- ordered Cs0.5Rb0.5Au in Fm-3m, no. 225: rev-vdW-DF2 Poisson's ratio (Voigt–Reuss–Hill average) 0.263, polycrystalline longitudinal elastic wave velocity vl 1.919 km s⁻¹, isotropic aggregate VS 1.089 km s⁻¹, Debye temperature from elastic wave velocities 109.1 K
- ZrSSe in R3m: DFT (PBE) Fermi-surface average of vF 1.804 10⁵ m/s
- HfZrO4 in P21/c, +2.25% shear strain between [001] and [010]: DFT (LDA) average distance from each atom to its closest neighbor 2.061 angstrom, shortest Hf–neighbor distance in the first coordination shell 2.048 angstrom, maximum distance from Hf to its first-shell neighbors 2.082 angstrom
- CdZn4Se5 in I-4m2, -3% biaxial strain in the (100) plane, other dimensions held: DFT (r2SCAN) calculated bandgap energy 1.8 eV [observed: Cd0.2Zn0.8Se (alloy, zincblende, F-43m): band gap 2.37 eV (film, 300 K, spectroscopic ellipsometry)]
- Y2ScAlN4 in I4/mmm: SevenNet-l3i5 (machine-learned potential) (remark: without LO-TO splitting) highest optical phonon frequency at Γ 621 1/cm
- 3R-MoSe2 in R3m, no. 160: PBE+D3(BJ) calculated bandgap energy 0.7 eV [observed: MoSe2 (3-layer polytype, R3m): optical gap 1.4 eV (nanostructure, 2 layers, 4 K, photoluminescence)]
- Pb4SSe2Te in C2/m, +2% uniaxial strain along [010]: GFN1-xTB (tight binding) strain energy Es 2.120 meV per atom, stress along the uniaxial loading direction (positive for tension) 1.298 GPa
- LiGe in Immm: DFT (r2SCAN) electronic DOS in a window of about ±0.2 eV centered on the Fermi energy 0.158 states/eV per atom, Fermi-surface average of vF 6.543 10⁵ m/s
- Ba2OsGaO6 in Fm-3m, no. 225: r2SCAN+D3(BJ) (remark: not the ground state) net magnetic moment μ 0.3 μB per atom
- Mn2Fe3Ni7 in Fmmm, no. 69: DFT (r2SCAN) (remark: doubtful: it relaxed to a cell whose proportions differ from the given one's by over 8%) mean atomic volume 12 Å³ per atom
- rock-salt AgF in Fm-3m, no. 225: DFT (PBE) (remark: doubtful) electronic DOS in a window of about ±0.2 eV centered on the Fermi energy 0.135 states/eV per atom
- InAs in Pa-3: CHGNet 0.3.0 (machine-learned potential) (remark: without LO-TO splitting) highest optical phonon frequency at Γ 156 1/cm [observed: InAs (F-43m): highest zone-centre phonon 214.8 cm⁻¹]
- TiV2 in Fd-3m, no. 227, constrained to the HfV2 lattice: DFT (PBEsol) net magnetic moment μ 0.4 μB per atom
- face-centered cubic Ru, at p = 4 GPa: DFT (PBE) mean atomic volume 14 Å³ per atom [observed: Ru (P63/mmc) at ambient pressure: volume 13.57 Å³/atom (diffraction)]
- RuCo5 in Amm2, no. 38, ε_biax = +3% in the (100) plane: WC net magnetic moment μ 1.1 μB per atom
- HfSi5Ge6 in P3m1: DFT (r2SCAN) (remark: doubtful: the gap is so narrow that the bands may be inverted) directionally averaged hole effective mass (harmonic mean) 0.236 m_0